Computed values

Calculations on Cs2NaBiBr6 (space group I4/m) with r2SCAN+rVV10 yield an atomic volume of 36.2 Å³ per atom.
Calculations on NdRe2Si2 (space group Imma) with DFT (r2SCAN) yield an atomic volume of 18.0 Å³ per atom.
Calculations on SiOF2 (space group P212121) with r2SCAN+rVV10 yield an atomic volume of 12.6 Å³ per atom.
With DFT (r2SCAN), we obtain for Mn2AuH (space group I-4m2) an atomic volume of 12.6 Å³ per atom.
With DFT-LDA, we obtain for SrPb (space group Pm-3m) an atomic volume of 31.9 Å³ per atom. In experiments on SrPb (Cmcm), the volume is 35.66 Å³/atom (diffraction).
Calculations on PdPtTe4 (space group P2/m) with r2SCAN+rVV10 yield an atomic volume of 24.7 Å³ per atom.
Calculations on Nb8C7 (space group P4332) with DFT (r2SCAN) yield an atomic volume of 12.1 Å³ per atom.
With DFT (r2SCAN), we obtain for olivine-type sodium lutetium germanate an atomic volume of 13.3 Å³ per atom.